Computed values

DFT-r2SCAN predicts that Al2Ga5Sb7 (Imm2, No. 44) has a lattice parameter a of 4.350 Å, a unit-cell edge length b of 30.41 Å and a lattice parameter c of 6.141 Å. DFT-PBEsol gives Ir3Cu (Pm-3m, No. 221) a bulk modulus K of 321 GPa. DFT-PBEsol predicts that the (110) surface of ZnCoFeCr (F-43m, No. 216) (film thickness 8.2 Å) (remark: doubtful) has a surface energy per unit area of 2.00 J/m2. DFT-PBE predicts that Zr2SnGeSi2N8 (Pm) has an electron effective mass m* of 0.60 m_e. rev-vdW-DF2 predicts that RhFeGe (P-62m, No. 189) (remark: doubtful: it includes the strain energy of another functional's geometry) has a formation energy from the elements of -0.17 eV atom⁻¹. DFT-PBE predicts that a Ga_Si center (site 3 of 4) in ordered Hf0.5Ti0.5Si2 (Amm2, No. 38) (Ga doping level: 5%) has a D(E) averaged from about 0.4 eV below to about 0.4 eV above EF of 0.261 states/eV per atom. MACE-MPA-0 (machine-learned potential) predicts that the (001) surface of C54 TiSi2 (Fddd, No. 70) (film thickness 10.7 Å) has a surface energy per unit area of 1.76 J/m2. DFT-PBEsol predicts that the (100) surface of Te8Se (C2, No. 5) (film thickness 7.4 Å) has an average nearest-neighbour interatomic distance of 2.762 Å, a film thickness measured between the outermost atomic centers of 5.649 Å and a shortest nearest-neighbor distance of 2.602 Å. DFT-PBEsol gives C14 ScFe2 (P63/mmc) a D(E) averaged from about 0.4 eV below to about 0.4 eV above EF of 0.951 states/eV per atom, a spin polarisation of the electronic states near the Fermi level of 2.89 % and a highest spin magnetic moment among all atomic sites of 1.476 μ_B. DFT (LDA) gives the (001) surface of CuHfGe (I4/mmm, No. 139) (film thickness 20.0 Å) (remark: doubtful: it includes the strain energy of another functional's geometry) a surface energy per unit area of 2.04 J/m2. DFT-PBEsol predicts that AlGa2As3 (Pm, No. 6) has an average nearest-neighbor distance around As (CN = 4) of 2.453 Å. AM05 predicts that the (0001) surface of beta-Si3N4 (P63/m, No. 176) (film thickness 5.8 Å) has a theoretical E_gap of 2.28 eV. Measurements on bulk Si3N4 (amorphous) find a band gap of 5.0 eV (approximate value). DFT-PBEsol gives the (100) surface of MoHfSi (Pnma, No. 62) (film thickness 13.8 Å) an average nearest-neighbour interatomic distance of 2.553 Å, a film thickness measured between the outermost atomic centers of 12.69 Å and a shortest nearest-neighbor distance of 2.398 Å. DFT-r2SCAN predicts that a Sc_Ni^× center in half-Heusler NiScSb (cell size N_atoms = 24) (remark: doubtful) has a total spin magnetic moment of the cell of 0.407 μ_B and a highest spin magnetic moment among all atomic sites of 0.071 μ_B. DFT-PBE predicts that the (001) surface of MnSe (Fm-3m) (5.2 Å film) (remark: not the ground state) has a D(E) averaged from about 0.2 eV below to about 0.2 eV above EF of 0.391 states/eV per atom, a spin polarisation of the electronic states near the Fermi level of -35.39 % and a highest spin magnetic moment among all atomic sites of 4.489 μ_B. DFT (LDA) predicts that the (101) surface of YOCl (P4/nmm) (13.2 Å film) has an electron affinity of 2.27 eV. AM05 gives CuNaBaO2 (C2/c, No. 15) an electron effective mass m* of 0.86 m_e. DFT-PBE predicts that ordered In0.5Al0.5P0.5Sb0.5 (Pmm2, No. 25) has a lattice parameter a of 4.247 Å, a unit-cell edge length b of 4.323 Å and a lattice parameter c of 6.092 Å. DFT-PBEsol gives Cd3Na2S4 (P-43m, No. 215) a lattice parameter a of 6.058 Å. MACE-MPA-0+D3(BJ) (machine-learned potential) predicts that ordered SrZr0.5Ti0.5O3 (P4/m, No. 83) has a Debye characteristic temperature from elastic data of 612.6 K. DFT (LDA) gives an isolated sheet of ZrSSe (P3m1, No. 156) (4L) a theoretical E_gap of 0.31 eV. In experiments on bulk ZrSSe (alloy, P-3m1), the band gap is 1.32 eV (optical absorption). DFT-HSE06 gives a Co_Ni center in CdI2-type NiO2 ((0001)-oriented, in-plane biaxial strain of -0.5%, 1 of 9 sites doped) a total spin magnetic moment of the cell of 1 μ_B and a highest spin magnetic moment among all atomic sites of 1.091 μ_B. DFT-PBEsol gives AlGaO3 (R3c, No. 161) a frequency of the highest optical mode at Γ in the computed cell of 702.4 1/cm. DFT-PBEsol gives the (001) surface of rock-salt NbC (Fm-3m) (8.9 Å film) a D(E) averaged from about 0.2 eV below to about 0.2 eV above EF of 0.389 states/eV per atom.